PET-OMAD-S (machine-learned potential) gives tetragonal WZr2Ge2 (#127) a lowest zone-center optical phonon frequency (negative if imaginary) of 90.94 cm^-1.
PBEsol gives an As atom occupying a P lattice site (site 3 of 3) in orthorhombic Ni4La2GeP3 (#35) (on 1 of 9 sublattice sites) an energy of substitution of 0.47 eV.
HSE06 predicts that the (010) surface of Ca2YAu2AgIn3 (Amm2) (20.3 Å film) has a WF of 3.15 eV.
HSE06+D3 predicts that a 2D form of monoclinic MoWS2Se2 (#10) (3-layer slab) has a calculated band gap of 1.54 eV. As measured, MoWS2Se2 (alloy, P63/mmc) has an optical gap of 1.74 eV (nanostructure, UV-Vis absorbance).
MEAM (force field) gives monoclinic Co5Cr (#8) a B_0 of 203 GPa.
PBEsol+D3 gives monoclinic Na5SbO5 (#12) (remark: doubtful: it includes the strain energy of another functional's geometry) a ΔE_f of -1.64 eV atom⁻¹.
r2SCAN predicts that a neutral vacant Ta site (site 1 of 2) in monoclinic WNbTa2Si8 (#10) (supercell of 24 atoms) has a density of states N(E) averaged over approximately E_F ± 0.4 eV of 0.305 states/eV per atom.
BEEF-vdW predicts that cubic SnPdBa(001) surface (#198) (14.2 Å slab) has a density of states N(E) averaged over approximately E_F ± 0.2 eV of 0.540 states/eV per atom.
LDA gives a Pd atom occupying a Pb lattice site in β-lead(II) oxide (#57) (on 1 of 16 sublattice sites) (remark: doubtful: it includes the strain energy of another functional's geometry) an energy of substitution of 2.64 eV.
PBEsol gives the neutral H interstitial in hexagonal MoWTa2P4 (#187) (32-atom supercell, referenced to the pure elements) a formation energy of 0.08 eV.
HSEsol gives monoclinic Pd7Pt3(100) surface (#12) (20.6 Å slab) (remark: doubtful: it includes the strain energy of another functional's geometry) a surface energy σ of 2.06 J/m².
PBEsol predicts that Sc10SnSiSe8 (P4/m) has a density of states N(E) averaged over approximately E_F ± 0.4 eV of 0.475 states/eV per atom and a Sc5SnSe4–Sc5SiSe4 mixing energy (I4/m endmembers as reference) of 0.755 meV atom⁻¹.
PET-MAD-S 1.6 (machine-learned potential) predicts that orthorhombic PdRhHf4(010) surface (#65) (10.5 Å slab) has a surface energy σ of 2.68 J/m².
r²SCAN+rVV10 predicts that a neutral Ag vacancy in Ca2AgZn2P3 (P63/mmc) (48-atom cell, from the pure elements) (remark: doubtful: it includes the strain energy of another functional's geometry) has a formation energy of 0.06 eV.
r²SCAN+rVV10 predicts that a neutral Te vacancy (next to 2 Mo and 1 W) in W2TiMoTe8 (Pmm2) (24-atom cell) has an average outward movement of the atoms coordinating the defect site of -0.073 Å and a maximum change in position of a host atom of 0.107 Å.
HSE06 predicts that rhombohedral Y2MgGeO6(11-20) surface (#148) (5.4 Å slab) has a calculated min. direct gap of 4.781 eV.
r²SCAN+rVV10 gives a neutral vacant Y site in orthorhombic AlNi4Y (#65) (supercell of 36 atoms) a density of states N(E) averaged over approximately E_F ± 0.4 eV of 0.723 states/eV per atom.
PBEsol+DMFT gives a Mn atom occupying a Ti lattice site (3-fold site) in trigonal TiWC2 (#157) (on 1 of 9 sublattice sites) a largest persistent d-electron local moment in the paramagnet of 0.288 Bohr magnetons and a largest instantaneous d-shell magnetic moment of 1.963 Bohr magnetons.
GW (G0W0@HSE06) gives SnSi2Ge3 (Cc) a calculated largest eigenvalue gap in the neighborhood of the Fermi level of 0.822 eV and a calculated E_LUMO − E_HOMO of 0.822 eV.
r²SCAN+rVV10 gives CdI2-type titanium ditelluride (remark: doubtful: it includes the strain energy of another functional's geometry) a ΔE_f of -0.83 eV atom⁻¹. When it is measured, the formation enthalpy is -50.9 kcal/mol.
HSE12 gives YGa3Al2 (P-3m1) a calculated band gap of 0.00 eV.
LDA gives monoclinic NiPtSi2 (#11) a ΔE_f of -0.67 eV atom⁻¹.
LDA+U predicts that the neutral Cu interstitial in hexagonal sodium peroxide (#194) (supercell of 32 atoms) has a M_tot per cell of 1 Bohr magnetons and a maximum site-projected spin moment of 0.197 Bohr magnetons.
r2SCAN predicts that ilmenite-type nickel(II) titanate has a strong-absorption onset (α = 10 μm⁻¹) of 2.786 eV, a reflectivity at 589 nm of 22.49 %, an index of refraction n for 589 nm light of 2.804, a k at 589 nm of 0.002 and an index of refraction n for 193 nm light of 2.037.
PBEsol predicts that rhombohedral GaZnNi2Sc4(10-10) surface (#166) (6.6 Å slab) has a WF of 3.37 eV.
HSE06 predicts that rhombohedral NiFe2Mn(11-20) surface (#166) (3.6 Å slab) has a net magnetic moment μ of 2.73 μB/atom.
optB86b-vdW gives a Zr atom occupying a Sc lattice site (site 1 of 2) in rhombohedral Sc2MgGeO6 (#146) (on 1 of 14 sublattice sites) (remark: doubtful: the moment doesn't fit the electron count, so bands are partly filled on this k-mesh) a M_tot per cell of 0.872 Bohr magnetons and a maximum site-projected spin moment of 0.379 Bohr magnetons.
EAM (force field) predicts that tetragonal Ni5Pd4Fe4(100) surface (#87) (14.0 Å slab) has a surface energy σ of 1.74 J/m².
PBEsol gives tetragonal copper aluminate (#141) a density of states N(E) averaged over approximately E_F ± 0.4 eV of 0.487 states/eV per atom, a DOS spin polarization near E_F of -69.00 % and a maximum site-projected spin moment of 0.635 Bohr magnetons.
PBE0-1/3 gives a neutral As-on-Ga antisite (next to 2 As and 2 Sb) in Ga6PAs3Sb2 (C222) (24-atom cell) a calculated largest eigenvalue gap in the neighborhood of the Fermi level of 1.269 eV and a calculated E_LUMO − E_HOMO of 1.269 eV.
PBEsol gives rhombohedral Cr2Ti2CN3(11-20) surface (#166) (5.9 Å slab) (remark: doubtful) a mean nearest-neighbor separation of 1.925 Å, an extent of the slab's atomic coordinates along the surface normal of 4.430 Å and a shortest interatomic distance of 1.848 Å.
HSE06 gives GaAl7P8 (P3m1) a calculated largest eigenvalue gap in the neighborhood of the Fermi level of 2.474 eV and a calculated E_LUMO − E_HOMO of 2.474 eV.